First-principles data

Formula  Space group  Method  Remark  ΔHf [eV atom⁻¹]  expt.
Al5BSb6  P3m1  DFT-LDA  -  0.04  -
Li2CdSnPb2  R3m  MACE-MPA-0 (machine-learned potential)  -  -0.15  -
CaMn3O12Si4  Im-3  PBE+U  -  -2.72  -
S2Se3Te3Zr4  P3m1  GGA-PBE  doubtful: it includes the strain energy of another functional's geometry  -1.07  -
HfMoS5  Pm  GGA-PBEsol  doubtful: it includes the strain energy of another functional's geometry  -0.60  -
B2NP  P-3m1  r2SCAN+rVV10  -  1.23  -
HfSi4TaTi2  Pmmm  r2SCAN meta-GGA  -  -0.41  -
C3In4  R-3m  AM05  -  1.01  -
C2Ge2PbSi3  P3m1  GGA-PBEsol  -  0.60  -
GeHfO8Zr2  P-4m2  MACE-MPA-0+D3(BJ) (machine-learned potential)  -  -3.06  -
BaO6SrZr2  Pmm2  MACE-MPA-0 (machine-learned potential)  -  -3.37  -
DyNi2GeSi  P4/nmm  GGA-PBE  -  -0.78  -
C2Co6TiZn  P4/mmm  MACE-MPA-0 (machine-learned potential)  -  -0.14  -
SeTe2Zn3  P3m1  PBEsol+D3  doubtful: it includes the strain energy of another functional's geometry  -0.43  -
HfZr2SiO8  C2/m  SCAN  doubtful: it includes the strain energy of another functional's geometry  -3.48  -
Ag4PdNiSn2  Pm  GGA-PBE  doubtful: it includes the strain energy of another functional's geometry  -0.04  -
ordered Hf0.75Zr0.25O2  I-42m  GGA-PBE  doubtful: it includes the strain energy of another functional's geometry  -3.52  -
HfV2IrO8  C2/m  DFT-LDA  doubtful  -2.69  -
CoCuIn3  P3m1  PET-OMat-S (machine-learned potential)  -  0.01  -
GeO8Si2Zr  C2  r2SCAN meta-GGA  -  -2.80  -
MoNbO6V2  R3  GGA-PBEsol  doubtful  -2.21  -
BiSbSe3  Cm  DFT-LDA  -  -0.22  -
ClGaS2Zn  P2/m  MACE-MPA-0 (machine-learned potential)  -  -0.57  -
CsAuC2N2  R-3  DFT-LDA  doubtful: it includes the strain energy of another functional's geometry  0.01  -
CuTi  P4/mmm  GGA-PBE  -  -0.05  CuTi (P4/nmm): formation enthalpy -22.25 kJ/mol (calorimetry)
AlAsGaSb  P3m1  GGA-PBE  -  -0.22  -
Al2NP  P3m1  DFT-LDA  doubtful: it includes the strain energy of another functional's geometry  -0.56  -
GeTe  P63/mmc  rev-vdW-DF2  -  -0.04  GeTe (R3m): formation enthalpy -7.8 kcal/mol (298 K)
CdMgSe3Zn  P3m1  GGA-PBE  -  -0.84  -
GaTaC2  P63mc  r2SCAN meta-GGA  doubtful: it includes the strain energy of another functional's geometry  0.15  -
SrCrB3O7  Cmme  PBE+U  -  -2.92  -
HFeSe2  Cmcm  GGA-PBEsol  -  -0.10  -